Simulation summary

| Formula | Symmetry | Case | Functional | Result | lab value |
|---|---|---|---|---|---|
| intermetallic Co3InAl2 | P4/mmm | - | MACE-MPA-0 (machine-learned potential) | lowest ω_opt(Γ) (< 0 if imaginary) 113.9 1/cm | - |
| B8 baria | - | biaxial ε_∥ = -2%, (10-10) plane | DFT-r2SCAN | lowest ω_opt(Γ) (< 0 if imaginary) 84.59 1/cm; average κ_L at room temperature 5.507 W m-1 K-1; lattice thermal conductivity κ_⊥ (normal to c) at room temperature 5.272 W m-1 K-1; lattice contribution to the c-axis thermal conductivity at room temperature 5.978 W m-1 K-1; average κ_L at room temperature (isotopically pure) 5.524 W m-1 K-1 | unstrained BaO (Fm-3m): thermal conductivity 3 W/(m K) (300 K, experimental value quoted from Landolt-Börnstein), thermal conductivity 2.3 W/(m K) (300 K) |
| fluorite-type chromium(IV) oxide | Fm-3m | - | DFT-HSE06 | lowest ω_opt(Γ) (< 0 if imaginary) 388.6 1/cm | - |
| titanium aluminum nitride (Ti2AlN) | P6_3/mmc | ε_[1-100] = +2%, uniaxial | DFT-r2SCAN | lowest ω_opt(Γ) (< 0 if imaginary) 107.9 1/cm | - |
| ordered Sc0.5Al0.5N | R-3m | P = 10 GPa | PET-OMAD-S (machine-learned potential) | lowest ω_opt(Γ) (< 0 if imaginary) 240.4 1/cm; average κ_L at room temperature 32.47 W m-1 K-1; lattice thermal conductivity κ_⊥ (normal to c) at room temperature 33.50 W m-1 K-1; lattice contribution to the c-axis thermal conductivity at room temperature 30.41 W m-1 K-1; average κ_L at room temperature (isotopically pure) 32.48 W m-1 K-1 | - |
| ZnSbS | Pmn2_1 | - | DFT-PBEsol | lowest ω_opt(Γ) (< 0 if imaginary) 38.30 1/cm | - |
| mercury zinc cadmium telluride (HgZn2CdTe4) | Pm | - | DFT-PBEsol | lowest ω_opt(Γ) (< 0 if imaginary) 25.16 1/cm | - |
| 2H-tungsten(IV) selenide | - | +1.2% shear deformation between [11-20] and [1-100] | HSE06+D3 | lowest ω_opt(Γ) (< 0 if imaginary) 20.65 1/cm | - |
| ferroelectric orthorhombic hafnium(IV) oxide | - | - | DFT-r2SCAN | lowest ω_opt(Γ) (< 0 if imaginary) 122.0 1/cm; average κ_L at room temperature 11.41 W m-1 K-1; average κ_L at room temperature (isotopically pure) 11.45 W m-1 K-1 | HfO2 (phase not stated): thermal conductivity 1.7 W/(m K) |
| ordered Ge0.375Si0.625 | R3m | - | PET-OMAD-S (machine-learned potential) | lowest ω_opt(Γ) (< 0 if imaginary) 55.29 1/cm | - |
| zinc lead fluoride (ZnPbF6) | R-3 | ε_[1-100] = +1%, uniaxial | DFT-HSE06 | lowest ω_opt(Γ) (< 0 if imaginary) 84.86 1/cm | - |
| TaNbCSe2 | P3m1 | - | r2SCAN+D3(BJ) | lowest ω_opt(Γ) (< 0 if imaginary) 107.2 1/cm | - |